Simulation summary

Compound  Symmetry  System  Theory  Remark  Result  experiment
Ta2WCN2  Amm2, No. 38  -  PET-MAD-S 1.6 (machine-learned potential)  without LO-TO splitting  top optical phonon 725 cm⁻¹  -
ZrSi5C5Sn  Cm  -  MACE-MPA-0 (machine-learned potential)  without LO-TO splitting  top optical phonon 766 cm⁻¹  -
lanthanum boride LaB6  Pm-3m, No. 221  at 8 GPa  r²SCAN  -  calculated band gap 0.00 eV  -
ordered Zr0.5Ti0.5S2  Cmmm, No. 65  -  PBE  doubtful: the gap is so narrow that the bands may be crossed or inverted  calculated band gap 0.05 eV  -
SiO2  P2_13, No. 198  +1.2% uniaxial strain along [110]  PBEsol  -  calculated smallest direct gap 5.629 eV  unstrained SiO2 (P42/mnm): optical gap 8.75 eV (single crystal, 290 K, optical absorption threshold)
Pd5CoSn2 intermetallic  Pmm2, No. 25  at 2.5 GPa  PBEsol  -  density of states at the Fermi level 0.639 states/eV per atom; spin polarisation near the Fermi level -40.45 %; largest spin moment on one atom 1.642 μB  -
ice VIII (H2O)  I41/amd  -  PBE+D3(BJ)  doubtful  lattice constant c 6.806 Å  a = 4.8, c = 6.99 Å (ice VIII, 110 K)
platinum nickel silicide PtNiSi2  Pmn2_1, No. 31  -  MACE-MPA-0 (machine-learned potential)  -  volume 13.8 Å³ per atom  -
ordered Ta0.5Nb0.5Ir  P4/mmm, No. 123  +0.8% biaxial strain in the (001) plane  MACE-MPA-0 (machine-learned potential)  -  volume 16.4 Å³ per atom  -
CuAu-ordered In0.5Ga0.5P  -  -  PBE  -  volume 23.5 Å³ per atom  -
InGaAl2As2Sb2  Pm, No. 6  -1.2% biaxial strain in the (001) plane  r²SCAN  -  energy relative to the unstrained cell 3.107 meV/atom; mean in-plane stress, positive in tension -1.514 GPa  -
ordered Ta0.5Nb0.5C  Fd-3m, No. 227  -  LDA  -  energy of formation -0.65 eV per atom  -
rock-salt MgSe  Fm-3m, No. 225  +1.2% biaxial strain in the (111) plane  PBE+D4  -  volume 21.0 Å³ per atom  -
Nb2CN  R-3m, No. 166  +2% biaxial strain in the (10-10) plane  PET-OMat-S (machine-learned potential)  -  energy relative to the unstrained cell 14.02 meV/atom; mean in-plane stress, positive in tension 9.522 GPa  -
lead zirconium hafnium oxide Pb2ZrHfO6  Fm-3m, No. 225  on the lattice of Pb2ZrTiO6  PBEsol  -  mean electron mass 0.25 electron masses  -
ordered Cd0.5Zn0.5S  R3m, No. 160  -  MACE-MPA-0 (machine-learned potential)  -  elastic constant C44 18.02 GPa; Poisson's ratio (Hill average) 0.333; longitudinal speed of sound in a polycrystal 4.444 km/s; transverse speed of sound in a polycrystal 2.223 km/s; elastic Debye temperature 260.5 K  -
gold indium hafnium oxide AuInHf2O6  P4/mmm, No. 123  -  PBE  -  density 9.383 g/cm³; mean distance to the nearest neighbour 2.192 Å; lattice constant a 4.048 Å; lattice constant c 8.259 Å; mean distance from the Au site to its 12 nearest neighbours 3.084 Å  -
PtNi2 intermetallic  Immm, No. 71  -2% uniaxial strain along [100]  PBEsol  -  longest distance from Pt to its first shell of neighbours 2.579 Å; mean transverse strain 0.631 %  -
A15 Mo3Si  Pm-3n, No. 223  -3% biaxial strain in the (110) plane  PBE  -  density 9.214 g/cm³; mean distance to the nearest neighbour 2.486 Å; shortest distance from Mo to its first shell of neighbours 2.378 Å; longest distance from Mo to its first shell of neighbours 3.035 Å; strain normal to the (110) plane 2.672 %  unstrained Mo3Si (A15, Pm-3n): density 8.97 g/cm³ (X-ray)
4H-SiC  -  at 15 GPa  vdW-DF  -  calculated smallest direct gap 3.633 eV  SiC (cubic, F-43m) at ambient pressure: smallest direct gap 6.0 eV (300 K)
Y2In3AlN6  Cm  -  PBEsol  -  hole mass (harmonic mean over directions) 0.698 m_e  -
CuPt-ordered InSb0.5As0.5  -  +1.2% biaxial strain in the (0001) plane  PET-OMat-S (machine-learned potential)  -  energy relative to the unstrained cell 2.828 meV/atom; mean in-plane stress, positive in tension 1.083 GPa  -
ordered Ge2.5Si1.5C  Cm, No. 8  -  r2SCAN+SOC  doubtful: it includes the strain energy of another functional's geometry  energy of formation 0.35 eV per atom  -
Li2PbHfSe4  Pmm2  -  PBEsol  doubtful  mean electron mass 0.41 electron masses  -
Hf2GeSiO8  I-4m2, No. 119  +3% shear strain between [110] and [001]  PBE  -  calculated band gap 4.86 eV  -
hafnium nickel silicide HfNiSi  F-43m, No. 216  +3% biaxial strain in the (001) plane, other dimensions held  LDA  -  hole mass (harmonic mean over directions) 0.594 m_e  -
In3Al3N4Sb2  P3m1  -  rev-vdW-DF2  -  lattice constant a 3.215 Å; lattice constant c 23.31 Å; density 5.769 g/cm³; mean distance to the nearest neighbour 2.219 Å  -
Ge2SnZrO6  Fm-3m  -  PBE  -  volume 13.7 Å³ per atom  -
wurtzite CdSe  P6_3mc, No. 186  +2% uniaxial strain along [0001]  rev-vdW-DF2  -  volume 30.0 Å³ per atom  unstrained CdSe (P63mc): volume 28.05 Å³/atom (diffraction)
PdSn4 intermetallic  Ccce, No. 68  -1% uniaxial strain along [001]  PBE  -  volume 25.5 Å³ per atom  unstrained PdSn4 (Ccce): volume 23.55 Å³/atom (diffraction)
Ga4Al2P3Sb3  Pm, No. 6  -  PET-OMat-S (machine-learned potential)  -  elastic Debye temperature 314.5 K  -
Zr2GeSiO8  P3, No. 143  +1.5% uniaxial strain along [11-20]  HSE06@PBE  -  calculated band gap 6.30 eV  -